Formula & Space group & System & Theory & Remark & Result & observed \\
\hline
Co6WTa & #187 & - & EAM (force field) & - & C11 128.1 GPa; C12 388.0 GPa; C13 144.1 GPa; C33 355.1 GPa; C44 47.15 GPa & - \\
beta-tridymite silicon(IV) oxide & #194 & (0001) biaxial strain, ε = -2.4% & non-SCC DFTB (tight binding) & - & V/N 16 Å^3/atom & unstrained SiO2 (P63/mmc): volume 15.23 Å³/atom (diffraction) \\
ZnKAs & #194 & - & HSEsol & - & computed band-gap energy 1.2 eV & - \\
praseodymium cuprate & #139 & - & LDA (VWN) & - & electronic DOS in a window of about ±0.2 eV centered on the Fermi energy 2.575 states/eV per atom; spin polarisation near the Fermi level 97.36 %; largest atomic spin magnetic moment 1.734 μB & ordered moment 0.4 μB (for Cu, neutron diffraction) \\
PbCaF4 & #166 & - & PET-MAD-S 1.6 (machine-learned potential) & - & formation energy per atom -3.4 eV per atom & - \\
TiSnAs2Se2 & Imm2 & on the lattice of TiSnAs2Te2 & DFT-PBE & - & electronic DOS in a window of about ±0.2 eV centered on the Fermi energy 0.773 states/eV per atom & - \\
Na3SI & #160 & - & DFT-PBEsol & doubtful: it includes the strain energy of another functional's geometry & energy relative to the Pm-3m phase 0.02 meV/atom & - \\
W2MoO9 & #65 & uniaxial strain ∥ [001]: +3% & DFT-PBE & - & computed band-gap energy 0.2 eV & - \\
Ta2LiNaO4 & #164 & - & PET-MAD-S 1.6 (machine-learned potential) & without LO-TO splitting & highest-frequency Γ mode without LO–TO splitting 645 cm^-1 & - \\
CrNb4TaN6 & #156 & uniaxial strain ∥ [11-20]: +1.6% & DFT (LDA) & - & electronic DOS in a window of about ±0.4 eV centered on the Fermi energy 0.314 states/eV per atom & - \\
GaInPSb & #25 & - & DFT-PBE & - & V/N 28 Å^3/atom & - \\
fresnoite V3K2O8 & - & - & DFT-r2SCAN & - & computed E_CBM − E_VBM over the mesh k-points only (may exceed the true E_g, taken as 0 if below 0.1 eV) 1.25 eV & - \\